As measured, GeBi2Te4 (R-3m) has a volume of 29.61 Å³/atom (diffraction). We ran vdW-DF3-opt1 on GeBi$_{2}$Te$_{4}$ (space group I$\bar{4}$m2, #119) and found that its volume is 32.9 A^3/atom.
When the chromium manganese iridium silicide CrMnIrSi (space group F$\bar{4}$3m, #216) is calculated with PBEsol (remark: doubtful), the lattice constant a is 5.803 Å, the crystallographic density D$_{x}$ is 11.12 g/cm^3, the mean distance to the closest neighbouring atom is 2.513 Å and the separation of the closest pair of atoms is 2.513 Å.
We ran r2SCAN on ordered Sr$_{0.5}$Ca$_{1.5}$ScAg$_{4}$Ge$_{3}$ (space group Fmm2, #42) and found that its N(E) within ~0.4 eV of E$_{F}$ is 0.415 states/eV per atom and its excess enthalpy over a mechanical mixture of P$\bar{4}$m2 Ca$_{2}$ScAg$_{4}$Ge$_{3}$ and P$\bar{4}$m2 Sr$_{2}$ScAg$_{4}$Ge$_{3}$ is 2.289 meV/atom.
When a neutral Ga vacancy (7-fold site) in intermetallic BaCoGa$_{4}$ (space group Pmma, #51) (24-site supercell) is calculated with PBEsol, the N(E) within ~0.4 eV of E$_{F}$ is 0.549 states/eV per atom.
When the (10$\bar{1}$0) face of platinum boride PtB (space group P$\bar{3}$m1, #164) (13.3 Å thick film) is calculated with r²SCAN+SOC, the work function is 5.47 eV.
We ran r2SCAN on intermetallic Fe$_{6}$PtNi$_{5}$ (space group Cmmm, #65) and found that its N(E) within ~0.4 eV of E$_{F}$ is 0.623 states/eV per atom, its degree of spin polarisation around E$_{F}$ is -55.95 % and its largest single-site spin moment (m$_{max}$) is 3.033 μB.
When a neutral B interstitial in Ag5Pb2O6 (space group P-31m) (26-atom cell) is calculated with r2SCAN, the displacement d$_{max}$ of the most displaced host atom is 1.145 Å.
We ran OFR2 on AuAg2In (space group I4/mmm) and found that its N(E) within ~0.2 eV of E$_{F}$ is 0.306 states/eV per atom and its mean Fermi velocity ⟨v$_{F}$⟩ is 11.26 10⁵ m/s.
When the (100) surface of CsAgBr2 (space group P4/nmm) (10.4 Å film) is calculated with r2SCAN, the IP is 5.62 eV.
We ran r2SCAN on intermetallic Mg$_{5}$In (space group C2, #5) and found that its N(E) within ~0.4 eV of E$_{F}$ is 0.380 states/eV per atom.
When the barium strontium tantalum oxide Ba$_{3}$SrTa$_{2}$O$_{9}$ (space group P6$_{3}$/m, #176) is calculated with PBEsol, the computed max. energy gap near E$_{F}$ is 4.158 eV and the computed energy separation between the highest filled and lowest empty states is 4.158 eV.
When a Pb substitutional on In (next to 2 As and 2 P) in Ga$_{5}$In$_{2}$P$_{6}$As (space group P1, #1) (substitution level 1/4) is calculated with r²SCAN+rVV10, the energy of substitution is 1.82 eV.